First-principles data

cubic zinc sulfide, (001) biaxial strain, ε = -1.2%
functional: PBEsol
calculated electronic band gap: 2.09 eV
experiment: unstrained ZnS (sphalerite, F-43m): band gap 3.6 eV

ordered CdSe0.5Te0.5 (P-4m2)
functional: PET-OMat-S (machine-learned potential)
incompressibility: 40 GPa

MnNi2P (Fm-3m)
functional: PBEsol
E_f: -0.21 eV per atom

ordered Si0.5Ge0.5 (Pmna)
functional: PBEsol
lowest optical phonon frequency at Γ (imaginary shown as negative): 70.36 1/cm

AuPdSnBi (P3m1)
functional: PBEsol
remark: doubtful
⟨vF⟩: 8.932 10⁵ m/s

ordered Hf0.5Zr0.5O2 (Pc), (001) biaxial strain, ε = -1.6%
functional: PBEsol
energy difference ΔE with respect to the unstrained lattice: 7.213 meV/atom
average in-plane normal stress (+ tensile, − compressive): -6.478 GPa

ordered W0.75Mo0.25O3 (P4), under uniaxial strain of -2% in the [001] direction
functional: SevenNet-0 (machine-learned potential)
energy difference ΔE with respect to the unstrained lattice: 3.727 meV/atom
tension-positive uniaxial stress: -4.410 GPa

NaMnO2 (P-1), -3% biaxial strain in the (001) plane
functional: r²SCAN+rVV10
largest on-site spin moment: 3.604 μB
experiment: unstrained NaMnO2 (P-1): ordered moment 2.92 μB (for Mn, neutron powder diffraction)

Hg3AsSe4I, two-dimensional crystal, isotropic in-plane strain of +0.5%
functional: HSE06@PBE
calculated electronic band gap: 2.71 eV

Lu2ZrN2S2 (P-6m2)
functional: r2SCAN
volume per atom: 17.9 Å³ per atom

silver sulfide (Ag2S) (P43212)
functional: LDA+SOC
electronic density of states near the Fermi level (within about 0.4 eV): 0.184 states/eV per atom

simple cubic germanium
functional: optB88-vdW
calculated electronic band gap: 0.00 eV

BaTaO3 (Pm-3m)
functional: SevenNet-l3i5 (machine-learned potential)
volume per atom: 14.1 Å³ per atom

ordered W0.75Mo0.25SeTe (Pmm2), under uniaxial strain of -2% in the [001] direction
functional: rev-vdW-DF2
calculated electronic band gap: 0.71 eV

Ru3RhCo2Al6 (Cm), -3.6% biaxial strain in the (001) plane
functional: PW91
calculated electronic band gap: 0.00 eV

cadmium sulfide (CdS) (P63/mmc)
functional: PW91
remark: doubtful: it includes the strain energy of another functional's geometry
energy difference ΔE with respect to the wurtzite phase: 175.3 meV/atom